Simulation summary

With HSE06 hybrid DFT, we obtain for KRe₃O₂N₄ [Cm, #8] a computed electronic band gap of 1.84 eV.
With r2SCAN meta-GGA, we obtain for KScIr₂O₆ [C2/m, #12] an enthalpy of formation of -1.70 eV/atom.
With GGA-PBE, we obtain for BaMg₂Ag [Cmcm, #63] a calculated density of 4.13 g cm⁻³, an E_compound − E_competing phases of -23 meV per atom, an E_coh per atom of 2.06 eV/atom and a N(EF) of 0.60 per eV per atom.
Calculations on Ba₂SiSe₄ [P2₁/m, #11] with HSEsol yield a net magnetic moment μ of 0.00 Bohr magnetons per atom.
With r2SCAN meta-GGA, we obtain for Na5Ru2P2 [I4/mmm] a mean atomic volume of 24.6 A^3/atom.
Calculations on LaNiGeH [Cc, #9] (element: H) with GGA-PBE yield an avg. E_bind of H in the lattice of 0.37 eV/atom, a ΔV/V0 on H insertion (V0 = volume of the H-free host) of 2.8 %, an E_hull of the fully H-depleted phase (that phase excluded from the hull) of -40 meV per atom, an abs(ΔV/V_empty) on insertion of its H of 2.8 % and an average H binding energy of 0.37 eV.
Calculations on Fe₂Pd₄GaSb [R-3m, #166] with r2SCAN meta-GGA yield an enthalpy of formation of -0.27 eV/atom.
Calculations on Cs₂AgF₆ [Cmc2₁, #36] with r²SCAN+rVV10 yield a calculated density of 4.78 g cm⁻³, an E_compound − E_competing phases of -68 meV per atom and an E_coh per atom of 3.19 eV/atom.
Calculations on BaCo₁₂B₆ [R-3m, #166] (compare: mixture) with GGA-PBE yield a band-gap energy calculated with the Perdew–Burke–Ernzerhof functional of 0.00 eV.
Calculations on HfTa₂Ru₂B₂ [Cmmm, #65] with r2SCAN meta-GGA yield a net magnetic moment μ of 0.04 Bohr magnetons per atom.
Calculations on NbVS₂ [P-3m1, #164] with GGA-PBE yield a bulk modulus B0 of 144 GPa.
Calculations on EuGe2-type CaSi₂ with r2SCAN meta-GGA yield a calculated density of 2.49 g cm⁻³, an E_coh per atom of 4.22 eV/atom and a N(EF) of 0.159 per eV per atom. In experiments on CaSi2 (R-3m), the density is 2.5 g/cm³ (298 K).
Calculations on SmAgAs₂ [Pnma, #62] with the Hubbard-I limit (on PBEsol, with multiplets scaled to measurement) yield an unoccupied 4f state energy measured from the Fermi energy of 1.57 eV and a valency of the lanthanide ion within Hubbard-I of 3.
Calculations on BaMgSn [P4/nmm, #129] with r2SCAN meta-GGA yield a calculated density of 4.67 g cm⁻³, an E_compound − E_competing phases of -119 meV per atom and a N(EF) of 0.08 per eV per atom.
With GGA-PBE, we obtain for CuCrSnS₄ [Imma, #74] a net magnetic moment μ of 0.00 Bohr magnetons per atom.
With r2SCAN meta-GGA, we obtain for Ho₃Mg₃CuGa₂ [P-62m, #189] a calculated density of 6.59 g cm⁻³, an E_compound − E_competing phases of -26 meV per atom and a N(EF) of 0.37 per eV per atom.